First-principles data

| compound | symmetry | case | method | remark | result | observed |
|---|---|---|---|---|---|---|
| orthorhombic TaMo<sub>2</sub>VS<sub>8</sub> | Pmm2 | Cr dopant on a Mo site (Cr<sub>Mo</sub>) (site 2 of 2), 1 in every 4 substituted | OFR2 | - | spin polarisation of the electronic states near the Fermi level -19.18 %; net spin magnetization integrated over the cell 2.211 Bohr magnetons; maximum site-projected spin moment 1.650 Bohr magnetons | - |
| tetragonal Al<sub>2</sub>FeSc(110) surface | P4/mmm | 4.1 Å slab | HSE06 | doubtful | spin polarisation of the electronic states near the Fermi level 11.42 % | - |
| DyCuAs2 | P4/nmm | - | LDA+U | - | spin polarisation of the electronic states near the Fermi level 1.90 %; maximum site-projected spin moment 5.008 Bohr magnetons | ordered moment = 10 μB (for Dy, give or take 1, at 2.5 K, by neutron diffraction, on a polycrystal) |
| tetragonal Al<sub>4</sub>CuCo<sub>2</sub>Ru(100) surface | I4/mmm | 3.9 Å slab | r2SCAN | - | spin polarisation of the electronic states near the Fermi level 20.86 %; maximum site-projected spin moment 1.670 Bohr magnetons | - |